{"compound": "M'-YTaO4", "system": "(0 1 0) facet, 16.3 Å thick layer", "method": "PBEsol", "average nearest-neighbour interatomic distance [Å]": 1.964, "distance between the top and bottom atomic planes of the slab [Å]": 15.40, "minimum atomic pair distance r_min [Å]": 1.844}
{"compound": "PtPdSi2", "space_group": "P2_1/m, no. 11", "system": "(0 1 0) facet, 7.1 Å thick layer", "method": "PBE", "electronic DOS in a window of about ±0.2 eV centered on the Fermi energy [states/eV per atom]": 0.364}
{"compound": "In", "system": "(001) film, about 13 Å thick, with Ti for the outermost In", "method": "PBE", "magnetization M [Bohr magnetons per atom]": 0.4}
{"compound": "NaAlSi", "space_group": "P4/nmm, no. 129", "system": "neutral V_Al center, 24-atom supercell", "method": "PBEsol", "electronic DOS in a window of about ±0.4 eV centered on the Fermi energy [states/eV per atom]": 0.245}
{"compound": "wurtzite ZnS", "space_group": "P6_3mc, no. 186", "system": "(10-10) facet, 13.1 Å thick layer", "method": "PET-OMAD-S (machine-learned potential)", "E_surf [J m⁻²]": 0.5}
{"compound": "ordered Mg0.75Zn0.25S", "space_group": "P-6m2, no. 187", "system": "(11-20) facet, 10.6 Å thick layer", "method": "PBEsol", "E_surf [J m⁻²]": 0.5}
{"compound": "PdAu", "space_group": "R-3m, no. 166", "system": "neutral O_i center, Au-rich limit, 32-atom supercell under +1% (0001) biaxial strain ({111} of the parent cubic lattice)", "method": "PBE", "remark": "doubtful: it includes the strain energy of another functional's geometry", "formation energy [eV]": 1.6}
{"compound": "GaPO4", "space_group": "C2221", "system": "(110) surface, 14.5 Å film", "method": "LDA", "electron affinity [eV]": 4.6}
{"compound": "WGeSi", "space_group": "P4/mmm", "method": "PBE", "electronic DOS in a window of about ±0.4 eV centered on the Fermi energy [states/eV per atom]": 0.201}
{"compound": "BaAl4", "space_group": "I4/mmm, no. 139", "system": "Si_Al center (5-fold site), substituted fraction x = 1/20", "method": "WC", "remark": "doubtful: it includes the strain energy of another functional's geometry", "substitution energy E_sub [eV]": -0.1}
{"compound": "AuLaO2", "space_group": "P6_3/mmc, no. 194", "system": "Hg_La center, substituted fraction x = 1/8", "method": "PBEsol", "remark": "doubtful", "total magnetic moment per cell [Bohr magnetons]": 0.999}
{"compound": "ZrNiAl", "space_group": "P-62m, no. 189", "system": "Ga_Al center, Ga doping level: 11.1%", "method": "MS2", "electronic DOS in a window of about ±0.4 eV centered on the Fermi energy [states/eV per atom]": 0.537}
{"compound": "ordered Ba0.5Sr0.5F2", "space_group": "R-3m, no. 166", "system": "(11-20) facet, 6.5 Å thick layer", "method": "HSE06@PBE", "theoretical band gap [eV]": 7.2}
{"compound": "Sn2Si3C4Ge", "space_group": "R3m, no. 160", "method": "PBEsol", "enthalpy of formation [eV atom⁻¹]": 0.5}
{"compound": "NiAl", "space_group": "R-3m", "expt.": "NiAl (Pm-3m): volume = 11.96 Å³/atom (diffraction)", "method": "PET-OMat-S (machine-learned potential)", "cell volume per atom [Å3/atom]": 12}
{"compound": "W2Mo", "system": "slab cut parallel to the (001) plane, ≈14 Å thick, W → Ta substitution at the outermost W sites", "method": "PBE", "electron work function [eV]": 4.1}